RhNi3Al4 (P4/mmm)
functional: AM05
remark: doubtful: it includes the strain energy of another functional's geometry
E_f: -0.75 eV per atom

Ga6InYN8 (C2/m, no. 12)
functional: SevenNet-0 (machine-learned potential)
E_f: -0.20 eV per atom

K6InAuS4 (R-3)
functional: DFT (r2SCAN)
remark: doubtful: it includes the strain energy of another functional's geometry
E_f: -0.99 eV per atom

Ga3Al2Sb5 (Imm2)
functional: SevenNet-0 (machine-learned potential)
E_f: -0.16 eV per atom

SiSn (P2/c, no. 13)
functional: optB88-vdW
remark: doubtful: it includes the strain energy of another functional's geometry
E_f: 0.32 eV per atom

Ni2Co3Fe2 (I4mm, no. 107)
functional: DFT-PBE
E_f: 0.01 eV per atom

AlCsS2 (Fd-3m, no. 227)
functional: DFT-PBEsol
E_f: -1.07 eV per atom

TaSnTiS6, 2D sheet
functional: DFT (r2SCAN)
E_f: -1.01 eV per atom

ScGaO3 (R3c)
functional: DFT-PBEsol
E_f: -2.74 eV per atom

W4GeSi7 (Pm, no. 6)
functional: PET-OMat-S (machine-learned potential)
E_f: -0.27 eV per atom

MgCdZn2O4 (Pm)
functional: DFT-PBE
E_f: -1.62 eV per atom

MoCoTa (P3m1, no. 156)
functional: MACE-MPA-0 (machine-learned potential)
E_f: 0.16 eV per atom

B1 YP
functional: DFT-PBEsol
E_f: -1.69 eV per atom
experiment: formation enthalpy = -73.7 kcal/mol, or -1.6 eV/atom (NaCl type)

AlGa4SbAs4 (R3m, no. 160)
functional: DFT-PBEsol
E_f: -0.28 eV per atom

Heusler FeCo2Si
functional: DFT-PBE
E_f: -0.36 eV per atom
experiment: formation enthalpy = -154 kJ/mol (powder, 298 K, high-temperature direct synthesis calorimetry)

Ca2ZrSnO6 (P4/mmm)
functional: SCAN
remark: doubtful: it includes the strain energy of another functional's geometry
E_f: -2.94 eV per atom

Zn3CdS3Se (Pm, no. 6)
functional: PET-MAD-S 1.6 (machine-learned potential)
E_f: -0.93 eV per atom

In4O4TeSe (Cmmm, no. 65)
functional: DFT-PBEsol
E_f: -0.97 eV per atom

Sn5SbAs6 (Cm, no. 8)
functional: DFT (r2SCAN)
remark: doubtful: it includes the strain energy of another functional's geometry
E_f: 0.03 eV per atom

Be4TeO7 (F-43m)
functional: DFT-PBEsol
E_f: -2.27 eV per atom

HfAu2 (I4/mmm)
functional: SevenNet-l3i5 (machine-learned potential)
E_f: -0.58 eV per atom

MoRuCN (P63mc, no. 186)
functional: WC
remark: doubtful: it includes the strain energy of another functional's geometry
E_f: 0.15 eV per atom

TiMg2SiO6 (R3, no. 146)
functional: DFT-PBE
E_f: -2.79 eV per atom

Sn4SSe7 (P3m1, no. 156)
functional: DFT (r2SCAN)
remark: doubtful: it includes the strain energy of another functional's geometry
E_f: -0.13 eV per atom